{"formula": "InGa₂As₃", "sg": "#156", "xc": "HSEsol", "computed electronic band gap [eV]": 0.61}
{"formula": "LaYO₃", "sg": "#156", "xc": "GGA-PBE", "static k value": 24.1, "measured": "LaYO3 (Pnma): static permittivity 29 (film, La2O3 and Y2O3 combined 1:1)"}
{"formula": "Fe₂Ni₅", "sg": "#166", "xc": "MACE-MPA-0 (machine-learned potential)", "cell volume per atom [Å³/atom]": 11.3}
{"formula": "HfPdTe₂S₂", "sg": "#10", "xc": "LAK", "density of states within about 0.2 eV of the Fermi energy [states/eV per atom]": 0.210}
{"formula": "ScGaAl₂N₄", "sg": "#6", "xc": "GGA-PBE", "static k value": 10.7}
{"formula": "B2NSb", "sg": "Amm2", "xc": "LDA", "remark": "doubtful: it includes the strain energy of another functional's geometry", "E_f [eV atom⁻¹]": 0.48}
{"formula": "Sn2BiPCl2", "case": "sheet", "xc": "HSE06@PBE", "computed Eg (direct) [eV]": 1.003}
{"formula": "B2 CoGa", "sg": "Pm-3m", "case": "-3.6% uniaxial strain along [110]", "xc": "GGA-PBE", "cell volume per atom [Å³/atom]": 11.9, "measured": "unstrained CoGa (Pm-3m): volume 11.92 Å³/atom (diffraction)"}
{"formula": "GaBSb₂", "sg": "#8", "xc": "GGA-PBE", "cell volume per atom [Å³/atom]": 20.5}
{"formula": "ilmenite-type MnSnO₃", "case": "+1.5% biaxial strain in the (0001) plane", "xc": "GGA-PBE", "cell volume per atom [Å³/atom]": 12.6, "measured": "unstrained MnSnO3 (R-3): volume 12.02 Å³/atom (diffraction)"}
{"formula": "LiScCoH₅", "sg": "#129", "case": "-3% biaxial strain in the (001) plane", "xc": "PET-OMat-S (machine-learned potential)", "strain-induced change in total energy [meV per atom]": 7.686, "mean in-plane stress σ∥ (positive = tensile) [GPa]": -5.181}
{"formula": "NiAg₂Al₅", "sg": "#25", "case": "-1.2% biaxial strain in the (001) plane", "xc": "MACE-MPA-0 (machine-learned potential)", "strain-induced change in total energy [meV per atom]": 1.401, "mean in-plane stress σ∥ (positive = tensile) [GPa]": -1.182}
{"formula": "HfZr₂TiO₈", "sg": "#3", "case": "P2 order with 75% unlike pairs", "xc": "WC", "remark": "doubtful: it includes the strain energy of another functional's geometry", "relative energy vs. the C222 ordering with 100% heteroatomic pairs [meV per atom]": 0.546}
{"formula": "Ga₂TeSe", "case": "2D form, +2% uniaxial strain in its plane, at right angles to a shortest lattice vector, other dimensions held", "xc": "GGA-PBEsol", "remark": "without LO-TO splitting", "highest-frequency Γ mode without LO–TO splitting [cm⁻¹]": 293}
{"formula": "AlN", "xc": "PET-OMat-S (machine-learned potential)", "min. optical phonon freq. at Γ (imag. as negative) [cm⁻¹]": 232.0}
{"formula": "PbSi₇C₈", "sg": "#156", "xc": "GFN1-xTB (tight binding)", "CBM effective mass [m_0]": 0.60}